Calculated properties

In the lab, SrFe2As2 (I4/mmm) shows a = 3.924, c = 12.364 Å (diffraction).
Q: What does r²SCAN+D4 give for Sr-122 (space group I4/mmm, tetragonal)?
A: The unit-cell edge length a is 3.958 angstrom and the cell parameter along the c axis is 12.589 angstrom.

In experiments on Nb4Sr5O15 (P-3c1), the static permittivity is 40 (polycrystal, 93% dense, microwave resonator).
Task: estimate the HSEsol result for Nb4Sr5O15 (space group P-3c1, trigonal).
Answer: static relative permittivity 53.9

Experiment gives NiO (Fm-3m) a volume of 9.12 Å³/atom (diffraction).
Task: estimate the GGA-PBE result for nickel oxide (space group Fm-3m, cubic).
Answer: volume per atom 9.2 Å3/atom

Experiment gives RbMnF3 (Pm-3m) a = 4.25 Å (cubic, X-ray diffraction).
Task: estimate the HSEsol result for perovskite rubidium manganese fluoride.
Answer: unit-cell edge length a 4.198 angstrom

Task: estimate the DFT-LDA result for CoTa2O6 (space group P42/mnm).
Answer: magnetic moment per atom 0.33 μB/atom

Task: estimate the r²SCAN+U with independent particles and G0W0's gap result for spinel zinc chromite (geometry: r2SCAN+U).
Answer: ion-clamped dielectric constant 4.49

As measured, FeTe2 (Pnnm) has a band gap of 0.35 eV (electrical transport).
Q: What does PBEsol with ACBN0's U's give for marcasite iron ditelluride (space group Pnnm, orthorhombic) (at the r2SCAN geometry)?
A: The calculated energy band gap is 0.68 eV.

As measured, ZnF2 (P42/mnm) has a bulk modulus of 110.54 GPa (rutile, 298 K, adiabatic, Hill average of single-crystal constants, ultrasonic pulse).
Q: What does r²SCANh give for rutile zinc fluoride (space group P42/mnm, tetragonal)?
A: The K_0 is 120 GPa.

When AlTa2 (P42/mnm) is measured, a = 9.828, c = 5.232 Å (Nb2Al type).
Task: estimate the optB86b-vdW result for sigma-AlTa2.
Answer: unit-cell edge length a 9.886 angstrom and cell parameter along the c axis 5.187 angstrom

Measurements on SrO2 (I4/mmm) find a formation enthalpy of -641.42 kJ/mol (298 K).
Q: What does PET-OMat (a learned potential that was trained on PBE), at its own relaxed structure and not DFT's give for strontium peroxide (space group I4/mmm, tetragonal)?
A: The heat of formation is -1.88 eV per atom.

In experiments on DyVO4 (I41/amd), the volume is 13.42 Å³/atom (diffraction).
Task: estimate the optB86b-vdW result for dysprosium vanadate (space group I41/amd, tetragonal).
Answer: volume per atom 13.3 Å3/atom

Experimentally, Ca4GdO(BO3)3 (Cm) has a static permittivity of 9.4 (along a, capacitance at 100 kHz).
Q: What does HSE06 hybrid DFT give for GdCOB (space group Cm, monoclinic)?
A: The static relative permittivity is 10.6.

Q: What does PBE0 give for pyrope (Al2Mg3Si3O12)?
A: The maximum phonon frequency at Γ with the non-analytical term correction is 1075 1/cm.

Q: What does HSE06 hybrid DFT give for pyrochlore yttrium dititanate (space group Fd-3m, cubic)?
A: The calculated energy band gap is 4.54 eV.

Experiment gives CoO (Fm-3m) an ordered moment of 3.8 μB (rock salt, for Co).
Q: What does r²SCAN+D4 give for cubic cobalt(II) oxide (space group Fm-3m, cubic)?
A: The Co spin magnetic moment m_s is 2.50 μB.

Task: estimate the r2SCAN meta-GGA result for bismuth orthosilicate (space group I-43d, cubic) (crystal structure from r2SCAN with D4 dispersion).
Answer: ion-clamped dielectric constant 3.96

In experiments on PbRh (P6/mmm), the volume is 20.61 Å³/atom (diffraction).
Task: estimate the LAK result for PbRh (space group P6/mmm, hexagonal).
Answer: volume per atom 22.7 Å3/atom

Q: What does PBE0 give for zinc-blende boron antimonide (at the r2SCAN geometry)?
A: The calculated energy band gap is 1.88 eV.

In the lab, Na3AlF6 (P21/c) shows a formation enthalpy of -3318 kJ/mol (cryolite, 298 K).
Q: What does revTPSS give for cryolite (sodium hexafluoroaluminate)?
A: The heat of formation is -3.10 eV per atom.

In the lab, Ti2Ag (I4/mmm) shows a formation enthalpy of -6.901 kJ/mol (powder, direct synthesis calorimetry).
Task: estimate the SCAN result for Ti2Ag (space group I4/mmm).
Answer: heat of formation -0.08 eV per atom

In experiments on Mn2BaP2 (I4/mmm), the volume is 21.29 Å³/atom (diffraction).
Task: estimate the BEEF-vdW result for Mn2BaP2 (space group I4/mmm, tetragonal).
Answer: volume per atom 20.8 Å3/atom

Measurements on KHF2 (I4/mcm) find a volume of 13.68 Å³/atom (diffraction).
Q: What does r²SCAN+rVV10 give for alpha-potassium bifluoride (space group I4/mcm, tetragonal)?
A: The volume per atom is 12.9 Å3/atom.

Task: estimate the rev-vdW-DF2 result for indium(III) telluride (space group Imm2, orthorhombic).
Answer: unit-cell edge length a 4.402 angstrom, unit cell dimension b 13.202 angstrom and cell parameter along the c axis 6.230 angstrom

In the lab, BeTe (F-43m) shows a smallest direct gap of 4.1 eV (zinc blende, 300 K, optical reflection).
Q: What does PBE0 give for BeTe (space group F-43m)?
A: The calculated lowest direct bandgap is 5.15 eV.